PbTi2SnO6 in P4/mmm by GGA-PBEsol -> reciprocal of the direction-averaged inverse hole effective mass 0.382 m_0
wolframite NiWO4, uniaxial strain ∥ [100]: +3%, transverse dimensions constant by SevenNet-l3i5 (machine-learned potential) (remark: not the ground state; without LO-TO splitting) -> top zone-centre optical mode 827 1/cm [measured: unstrained NiWO4 (P2/c): highest zone-centre phonon = 887 cm⁻¹ (powder, Raman scattering)]
HfSnO4 in R-3m, at 2.5 GPa by GGA-PBEsol -> atomic volume 10.7 Å³/atom
monoclinic Sc3In3AlN7 in Cm, No. 8 by MACE-MPA-0 (machine-learned potential) (remark: without LO-TO splitting) -> top zone-centre optical mode 569 1/cm
orthorhombic WMoO6 in Imma, No. 74, biaxial ε∥ = +0.5%, (100) plane by DFT-LDA -> atomic volume 13.7 Å³/atom
orthorhombic Pb2SnSSe2 in Immm, No. 71, uniaxial strain ∥ [100]: +1.5%, transverse dimensions constant by GGA-PBEsol -> ΔE vs. the undeformed cell 1.704 meV atom⁻¹, uniaxial stress σ (positive in tension) 1.365 GPa
CsRbPb2F6 in P4/mmm by PBE+D3(BJ) (remark: doubtful: it includes the strain energy of another functional's geometry) -> formation energy per atom -2.57 eV/atom
rhombohedral Ba4PdO6 in R-3c, No. 167, biaxial ε∥ = +0.8%, (10-10) plane by GGA-PBE -> reciprocal of the direction-averaged inverse hole effective mass 1.421 m_0, ΔE vs. the undeformed cell 0.808 meV atom⁻¹, mean biaxial stress (tension positive) 1.064 GPa
Sb2SSeI2 in Pmn21 by PBEsol+D3 -> conduction-band effective mass 0.31 m_0
orthorhombic SrCuOSe in Cmcm, No. 63 by GGA-PBEsol -> volumetric mass density 5.183 g/cm^3, mean NN distance 2.162 Å, a-axis lattice constant 4.114 Å, b lattice parameter 18.14 Å, length of lattice vector c 4.227 Å, mean distance between the Se site and its first-shell neighbors 2.297 Å
tetragonal La3FeAl2O9 in P4/mmm, No. 123 by GGA-PBEsol -> a-axis lattice constant 3.773 Å, length of lattice vector c 11.39 Å, volumetric mass density 6.870 g/cm^3, mean NN distance 2.041 Å
trigonal W2Se3Te in P3m1, No. 156, biaxial ε∥ = +3%, (0001) plane by rev-vdW-DF2 -> (0001) out-of-plane strain -1.347 %
ScTi4TaGa8 in C2/m, -3% uniaxial strain along [001] by GGA-PBE -> atomic volume 16.3 Å³/atom
rhombohedral Sr3ScCrO6 in R-3c, No. 167 by PBE+U -> a-axis lattice constant 9.802 Å, length of lattice vector c 11.06 Å
orthorhombic BaCaZr2O6 in Cmmm, No. 65 by SevenNet-l3i5 (machine-learned potential) -> atomic volume 14.7 Å³/atom
MnAu in C2/m, -1.5% biaxial strain in the (100) plane by GGA-PBEsol (remark: doubtful: a label or description may not fit the structure that was computed) -> length of lattice vector c 4.604 Å, (100) out-of-plane strain 1.349 %
tetragonal GeTiO3 in P4mm, No. 99 by vdW-DF -> computed smallest valence-to-conduction band gap at the same k-point 2.875 eV
MoTe4Br, sheet, εyy = +2%, other strain components zero, y in-plane and ⊥ shortest lattice vector by r²SCAN (remark: without LO-TO splitting) -> top zone-centre optical mode 280 1/cm
rhombohedral SnSi4C5 in R3m, No. 160, at 9 GPa by GGA-PBE -> volumetric change -4.286 %
cubic NbAl2 in Fm-3m, No. 225 by AM05 -> atomic volume 19.7 Å³/atom
rhombohedral Sr2HgB2O6 in R-3m, No. 166, biaxial ε∥ = -2%, (0001) plane by PET-OMAD-S+D3(BJ) (machine-learned potential) -> atomic volume 12.3 Å³/atom
monoclinic HfZrO4 in P2_1/m, No. 11, uniaxial strain ∥ [100]: +1%, transverse dimensions constant by GGA-PBEsol -> ΔE vs. the undeformed cell 0.882 meV atom⁻¹, uniaxial stress σ (positive in tension) 3.085 GPa
orthorhombic GaB5N3P3 in Amm2, No. 38 by HSE06@PBE -> computed smallest valence-to-conduction band gap at the same k-point 1.115 eV
Zr9Mn7Tl2In12 in Fm-3m by GGA-PBE -> largest on-site spin moment 2.120 μ_B
Cd4S3Se in Cm, -1.5% biaxial strain in the (001) plane by GGA-PBE -> ΔE vs. the undeformed cell 2.906 meV atom⁻¹, mean biaxial stress (tension positive) -1.022 GPa
trigonal GeBi4Te7 in P-3m1, No. 164, biaxial ε∥ = -1.5%, (0001) plane by rev-vdW-DF2 -> computed energy band gap 0.53 eV [measured: unstrained GeBi4Te7 (P-3m1): band gap = 0.21 eV (powder, temperature dependence of resistivity in the intrinsic region)]
rhombohedral In2CTe in R3m, No. 160, biaxial ε∥ = -2%, (0001) plane by GGA-PBEsol -> atomic volume 23.6 Å³/atom
HfZr2S6 in P-3m1 by r2SCAN+D3(BJ) -> a-axis lattice constant 3.653 Å, length of lattice vector c 17.54 Å, volumetric mass density 4.533 g/cm^3, mean NN distance 2.553 Å, minimum distance from S to its nearest neighbors 2.541 Å, maximum distance from S to its first-shell neighbors 2.559 Å
rhombohedral Zr2Ti2VN5 in R-3m, No. 166, biaxial ε∥ = -0.8%, (0001) plane by GGA-PBE -> computed energy band gap 0.00 eV
orthorhombic WO3 in Cmcm, No. 63, strained +1.5% in shear between [001] and [100] by HSE06@PBE -> computed smallest valence-to-conduction band gap at the same k-point 3.018 eV [measured: unstrained WO3 (P21/c): smallest direct gap = 3.5 eV (direct optical gap, photoelectrochemical)]
monoclinic VSeO4 in P2_1/c, No. 14, AFM, alternating (010) planes by AM05+U -> net spin moment 0.00 μB per atom
trigonal Ce2YO3 in P-3m1, No. 164 by SevenNet-0 (machine-learned potential) -> atomic volume 15.0 Å³/atom